DFT results

PET-OMat-S (machine-learned potential) gives orthorhombic Ba$_{3}$Ge$_{2}$Si$_{2}$ (Immm) a volume of 30.1 Å³/atom.
DFT (PBEsol) predicts that tetragonal InGa$_{4}$PSb$_{4}$ (I$\bar{4}$) has an energy of formation of -0.14 eV/atom.
GLLB-SC gives HfO2 (Pbcn) (-0.75% uniaxial strain along [001]) (remark: doubtful) a hole mass (harmonic mean over directions) of 3.648 m_e.
rVV10 gives monoclinic C$_{4}$H$_{10}$F$_{4}$GeS$_{2}$ (P2$_{1}$/c) (6 GPa) (remark: doubtful: two programs disagree under rVV10) a mean electron mass of 3.54 m_e.
PET-OMat-S (machine-learned potential) predicts that monoclinic Na$_{2}$CN$_{2}$ (C2/m) (under biaxial strain of +1% in the (001) plane) has an energy relative to the unstrained cell of 0.643 meV/atom and a mean in-plane stress, positive in tension of 0.740 GPa.
DFT (r2SCAN) gives tetragonal ZrTiMn$_{2}$Cu$_{8}$Ga$_{4}$ (I4/mmm) an energy of formation of -0.21 eV/atom.
optB88-vdW predicts that monoclinic Pb$_{2}$H$_{6}$Zn (P2$_{1}$/c) has a hole mass (harmonic mean over directions) of 0.998 m_e, a shear modulus (Hill average) of 7.55 GPa, a Young's modulus (Hill average) of 18.78 GPa and a Poisson's ratio (Hill average) of 0.244.
WC predicts that tetragonal CoNiP (P4/nmm) (under biaxial strain of -3% in the (100) plane) has an energy relative to the unstrained cell of 23.91 meV/atom and a mean in-plane stress, positive in tension of -12.61 GPa.
DFT (LDA) gives hexagonal SnZnS$_{2}$ (P6$_{3}$mc) (using the SnZnSe$_{2}$ cell parameters) a calculated band gap of 0.86 eV.
DFT (LDA) predicts that trigonal TaPt$_{2}$Se$_{3}$Te$_{3}$ (P3m1) has a density of states within about 0.2 eV of the Fermi level of 0.463 states/eV per atom.
hybrid DFT (HSE06) gives GaBAs2 (R3m) a calculated band gap of 0.93 eV.
rSCAN predicts that monoclinic Pd$_{2}$PtCd$_{2}$O$_{8}$ (C2/m) has a calculated smallest direct gap of 1.397 eV.
DFT (PBEsol) predicts that monoclinic Si$_{2}$CO$_{6}$ (C2) (+1.5% biaxial strain parallel to (001), zero out-of-plane strain) has a lowest optical phonon at the zone centre (negative if imaginary) of 123.4 cm⁻¹, a mean electronic relative permittivity of 2.757 and a long-wavelength refractive index (mean over directions) of 1.661.
hybrid DFT (HSE06) gives MgMoF6 (P-31c) (-0.8% biaxial strain in the (0001) plane) a volume of 13.1 Å³/atom.
vdW-DF-C09 gives rhombohedral Co$_{2}$CrGaO$_{6}$ (R3) (under biaxial strain of -1.6% in the (0001) plane) a net moment of 0.30 μB/atom.
WC gives cubic antiperovskite Ca$_{3}$SnO (under biaxial strain of -0.75% in the (110) plane) a volume of 21.6 Å³/atom. Measurements on unstrained Ca3SnO (Pm-3m) find a volume of 22.59 Å³/atom (diffraction).